DFT results

rock-salt SnSe [Fm-3m]
functional: PBEsol
atomic volume: 26 Å^3/atom
experimental value: volume = 27.27 Å³/atom (diffraction)

Ga2SnBi2 [I4/mmm]
functional: PBEsol
calculated bandgap energy: 0.0 eV

Al1 La1 Mg1 Y1 [#99]
functional: revTPSS
average DOS within approximately ±0.4 eV of the Fermi level: 0.781 states/eV per atom

ZnSiAsP [P-4], 2 + 2 superlattice
functional: r2SCAN
me*: 0.41 m_e

TiVB2 [Amm2], 1 + 1 superlattice
functional: r2SCAN
mean nearest-neighbour (NN) distance of titanium for a coordination number of 7: 2.332 Å

Ge1 Ir3 Si1 [#10], 1 + 1 superlattice
functional: r2SCAN
atomic volume: 15 Å^3/atom

Cu5Sn [R32]
functional: LAK
remark: doubtful: it includes the strain energy of another functional's geometry
enthalpy of formation: 0.1 eV per atom

Ge1 Ti3 [#223]
functional: PBEsol+DMFT
maximum dynamically screened moment of a d shell in the paramagnetic state: 0.280 μ_B
maximum instantaneous local moment of a d shell: 1.671 μ_B
quasiparticle mass enhancement factor m*/mb: 1.292